Simulation summary

We ran PBEsol+U on gallium vanadate (GaVO4) in #216 and found that its Poisson's ratio (Hill average) is 0.420, its longitudinal speed of sound in a polycrystal is 7.076 km/s, its transverse speed of sound in a polycrystal is 2.622 km/s and its elastic Debye temperature is 312.9 K. When GdSc3In2N6 in #156 is calculated with PBEsol+SOC, the net moment is 0.58 μB/atom. When ReO3-type tungsten trioxide (under +4.5% shear between [001] and [110]) is calculated with r2SCAN meta-GGA (remark: without LO-TO splitting), the top optical phonon is 606 cm-1. We ran DFT (PBEsol) on Pb3ZnS2Se2 in #160 and found that its lowest optical phonon at the zone centre (negative if imaginary) is 24.44 cm⁻¹. When NaCdIrH6 in #216 (at 2.5 GPa) is calculated with r2SCAN+SOC, the calculated band gap is 3.86 eV. When NaGeSb in #160 is calculated with SevenNet-l3i5+D3(BJ) (machine-learned potential) (remark: doubtful: it relaxed to a cell whose proportions differ from the given one's by over 8%), the volume is 26.9 Å³/atom. We ran DFT (PBEsol) on Hf4AuC2As in #187 and found that its volume is 15.7 Å³/atom. In experiments on unstrained ZnTe (cubic, F-43m), the density is 5.72 g/cm³ (298 K). We ran r2SCAN meta-GGA on zinc telluride (ZnTe) (-1% (001) biaxial strain) and found that its density is 5.662 g/cm³, its mean distance to the nearest neighbour is 2.639 Å, its shortest distance from Zn to its first shell of neighbours is 2.639 Å, its longest distance from Zn to its first shell of neighbours is 2.639 Å and its strain normal to the (001) plane is 1.076 %. We ran DFT (PBEsol) on ThSi2-type yttrium disilicide (+1.5% uniaxial strain parallel to [100]) and found that its density of states within about 0.2 eV of the Fermi level is 0.409 states/eV per atom, its energy relative to the unstrained cell is 0.292 meV/atom and its uniaxial stress, positive in tension is 0.786 GPa. As measured, SrZn2 (Imma) has a volume of 24.28 Å³/atom (diffraction). When SrZn2 in #141 is calculated with r2SCAN meta-GGA, the volume is 25.3 Å³/atom. We ran r2SCAN+D4 on BaLaCuO4 in #107 and found that its volume is 13.9 Å³/atom. We ran r2SCAN meta-GGA on MgIn2O4 in Cmcm (remark: without LO-TO splitting) and found that its top optical phonon is 626 cm-1. When IrAlCu6 in #123 is calculated with HSE06 hybrid DFT, the density of states within about 0.2 eV of the Fermi level is 0.214 states/eV per atom. We ran HSEsol on In4Ga2P3As3 in #156 and found that its calculated band gap is 0.68 eV. Experiment gives unstrained HfO2 (monoclinic, P21/c) a highest zone-centre phonon of 774 cm⁻¹ (highest Raman-active mode, Raman spectroscopy). When monoclinic HfO2 in P21/c (-3.6% uniaxial strain along [100]) is calculated with r2SCAN meta-GGA (remark: without LO-TO splitting), the top optical phonon is 791 cm-1. When Y2La4Pd3Pt3 in #139 (using the Ca2La4Pd3Pt3 cell parameters) is calculated with HSEsol, the density of states within about 0.4 eV of the Fermi level is 0.600 states/eV per atom.